Computed values

G₀W₀@r²SCAN (with r²SCAN's spin-orbit coupling added) gives KBaPbTaO6 [F-43m] a calculated G0W0+SOC direct band gap of 3.58 eV and a calculated G₀W₀+SOC gap difference Eg(direct) − Eg(fundamental) of 0.05 eV. r2SCAN meta-GGA predicts that germanium(II) sulfide (GeS) [Cmc2_1] has a r2SCAN electronic dielectric constant of 9.58. Experiment gives GeS (Pnma) an electronic permittivity of 14.8 (along c). r²SCAN+rVV10 predicts that InGeP [Pmn21] has a static dielectric constant κ of 14.3. r²SCAN+rVV10 predicts that cubic perovskite CsCdBr3 [Pm-3m] has a net magnetic moment μ of 0.00 μB/atom.